First-principles data

Ba2SrIn3Sn3H3 [R3, rhombohedral] was studied in GGA-PBEsol, where its V/N equals 24.9 Å3/atom.

Within optPBE-vdW, LaRu2Si [Cmcm, orthorhombic] (under 4 GPa pressure) is found to have a V/N of 18.9 Å3/atom.

chalcopyrite-type zinc germanium phosphide (+1% uniaxial deformation along [110]) was studied in HSE, where its V/N equals 20.2 Å3/atom. In the lab, unstrained ZnGeP2 (I-42d) shows a volume of 20.05 Å³/atom (diffraction).

Within r²SCAN, Co3AsO8 [R-3m, rhombohedral] (under 5 GPa pressure) is found to have a V/N of 9.9 Å3/atom.

Within GGA-PBEsol, triuranium silicide [I4/mcm, tetragonal] is found to have a V/N of 18.4 Å3/atom. As measured, U3Si (I4/mcm) has a volume of 19.77 Å³/atom (diffraction).

SnPt2SSe5 [P3m1, trigonal] (biaxial ε∥ = -3.6%, (0001) plane) was studied in HSE06+D3, where its V/N equals 22.0 Å3/atom.

Within GGA-PBEsol, CoPt5Zn4 [P4/mmm] is found to have a V/N of 13.8 Å3/atom.

Within MACE-MPA-0 (machine-learned potential), YFeIrSi2 [I-4m2] (-1% biaxial strain in the (001) plane) is found to have a V/N of 15.7 Å3/atom.

silicon disulfide [C2, monoclinic] was studied in TM, where its V/N equals 26.5 Å3/atom. Experiment gives SiS2 (I-42d) a volume of 21.34 Å³/atom (diffraction).

MgBePbSiAs4 [C2, monoclinic] was studied in PET-MAD-S 1.6+D3(BJ) (machine-learned potential), where its V/N equals 23.1 Å3/atom.

Within EAM (force field), TiCuAg [P6/mmm, hexagonal] is found to have a V/N of 16.2 Å3/atom.

Within rVV10, LaAgAuGa2 [P4/nmm, tetragonal] is found to have a V/N of 22.0 Å3/atom.

Within BEEF-vdW, Ta3As2 [P4/m, tetragonal] is found to have a V/N of 17.3 Å3/atom.

Y4SeTe5 [C2/m] (-2.4% biaxial strain in the (010) plane) was studied in MACE-MPA-0 (machine-learned potential), where its V/N equals 33.3 Å3/atom.

WFe3Si2 [P4/mmm, tetragonal] (under 12 GPa pressure) was studied in r²SCAN, where its V/N equals 10.7 Å3/atom.

AgMnSe2 [R3m, rhombohedral] was studied in GGA-PBEsol, where its V/N equals 20.4 Å3/atom.

Cu2SiSe2Te [Imm2, orthorhombic] was studied in r²SCAN, where its V/N equals 22.4 Å3/atom.

Within GGA-PBEsol, CuHg2InSe4 [Cm, monoclinic] is found to have a V/N of 26.4 Å3/atom.

YAlCl6 [C2, monoclinic] (biaxial ε∥ = +1%, (001) plane) was studied in r2SCAN+D3(BJ), where its V/N equals 26.2 Å3/atom.

Within GFN1-xTB (tight binding), SiSn [P63/mmc] (remark: doubtful: it relaxed to a cell whose proportions differ from the given one's by over 8%) is found to have a V/N of 18.8 Å3/atom.

Within r2SCAN+D3(BJ), NbW3S3Se5 [P3m1, trigonal] (under 1 GPa pressure) is found to have a V/N of 19.4 Å3/atom.

Cr2TiW2N5 [P3m1, trigonal] was studied in PET-OMat-S (machine-learned potential), where its V/N equals 9.5 Å3/atom.

Within CHGNet 0.3.0 (machine-learned potential), BaHfTa2O8 [P-3m1, trigonal] is found to have a V/N of 18.6 Å3/atom.

CoPt7 [Fm-3m, cubic] (alternating spin-up and spin-down (111) planes) was studied in r²SCAN, where its V/N equals 14.9 Å3/atom.